Q: What does PBE give for the (100) surface of SnGe4 in C2/m (18.2 Å film, hydrogen-capped)?
A: The excess energy per unit surface area vs. the bulk and free H<sub>2</sub> molecules is 0.393 J m⁻².

Q: What does SCAN give for alpha-NaVO<sub>3</sub> (remark: doubtful: it includes the strain energy of another functional's geometry)?
A: The formation energy per atom is -2.56 eV/atom.
In experiments on it, the formation enthalpy is -1148 kJ/mol (298 K, Barin's thermochemical tables).

Task: estimate the PBEsol result for Zn<sub>5</sub>S<sub>3</sub>SeTe (010) in Imm2 (film thickness 5.9 Å).
Answer: electron affinity χ 3.75 eV

Task: estimate the PBE result for GaSb (110) (film thickness 6.5 Å).
Answer: work function Φ 4.45 eV
When it is measured, the work function is 4.76 eV (single crystal, (110) face, p-type).